Computed values

When Fm-3m Ag(111) on R-3 CaPtF6(01-12) is calculated with r2SCAN+rVV10, the shortest nearest-neighbor distance across the interface is 2.23 Å and the interface dipole is -3.42 eV.

When Pt2Mo-type VNi2 (Immm) is calculated with r2SCAN meta-GGA, the volume per atom is 11 Å³ per atom. In experiments on it, the volume is 11.57 Å³/atom (diffraction).

We ran r2SCAN+rVV10 on a film of YH2(111) (Fm-3m) on MoSe2(0001) (P63/mmc), lattice match 2 (remark: this method failed a lab check: work of separation) and found that its work per unit area to separate the interface into two free surfaces is 0.679 J/m^2.

When KInTe2(110) (I4/mcm) on top of InSiTe3(0001) (P-31m) is calculated with r2SCAN+rVV10 with HSE06 band edges, the valence-band edge of KInTe2 above that of InSiTe3 is 0.606 eV and the conduction-band edge of KInTe2 above that of InSiTe3 is 1.34 eV.

When the tetragonal zirconia-type HfO2(001)–W(110) interface is calculated with r2SCAN+rVV10, the interface distance d_int is 1.71 Å.

We ran r2SCAN+rVV10 with HSE06 band edges on TaN(100) (Fm-3m) on top of Zr2N2S(0001) (P63/mmc) (remark: this method failed a lab check: a barrier's change between two metals on one substrate) and found that its n-type Schottky barrier height is -0.104 eV and its p-type Schottky barrier height is 1.54 eV.

When an InOBr/ZrSSe heterobilayer is calculated with r2SCAN+rVV10, the interlayer binding energy per unit area is 11.0 meV/Å^2, the vertical distance between the layers is 3.42 Å and the interface dipole is -0.0510 eV.

When BaTe(100) (Fm-3m) on top of BaHCl(001) (P4/nmm) is calculated with r2SCAN+rVV10 with HSE06 band edges, the valence-band edge of BaTe above that of BaHCl is 1.89 eV and the conduction-band edge of BaTe above that of BaHCl is -0.501 eV.

We ran r2SCAN+rVV10 on a film of CaCN2(01-12) (R-3m) on ZnS(100) (F-43m), lattice match 2 and found that its work per unit area to separate the interface into two free surfaces is 0.763 J/m^2, its shortest nearest-neighbor distance across the interface is 2.07 Å and its interface dipole is -1.22 eV.

We ran r2SCAN+rVV10 on a film of ScAs(100) (Fm-3m) on Zn3P2(100) (P42/nmc), lattice match 2 and found that its shortest nearest-neighbor distance across the interface is 2.43 Å and its interface dipole is -0.679 eV.

We ran HSE06 with spin-orbit coupling where it matters, at 300 K on GaIn2TlSe4 (I222, no. 23) and found that its valence-band DOS effective mass m_d* from HSE06 is 0.72 m₀.

When the BaO-terminated BaSnO3(001)–Cu(001) interface is calculated with r2SCAN+rVV10, the interface distance d_int is 2.48 Å.

We ran r2SCAN+rVV10 on a film of CaMoO4(001) (I41/a) on Ca3VN3(100) (Cmcm) and found that its work per unit area to separate the interface into two free surfaces is 0.663 J/m^2, its shortest nearest-neighbor distance across the interface is 2.43 Å and its interface dipole is 1.76 eV.

When Ir(111) on YVO4(110) (zircon structure) is calculated with r2SCAN+rVV10 (remark: this method failed a lab check: a work of adhesion's change between two substrates), the reversible work per unit area to separate the interface into two free surfaces is 1.02 J/m^2, the W_ad (capped at 2γ_metal) is 1.02 J/m^2 and the θ_c is 130 deg.

We ran r2SCAN+rVV10 on a film of Fe(100) (Im-3m) on VN(100) (Fm-3m) and found that its shortest nearest-neighbor distance across the interface is 1.90 Å.

We ran r2SCAN meta-GGA on amorphous SiO2/HfO2 with an oxide layer of 75% Ba and 25% La (remark: a learned potential made the glass) and found that its gate threshold voltage shift is -1.27 V, its added thickness is 3.08 Å and its energy per cation relative to the crystalline oxide is -1.21 eV.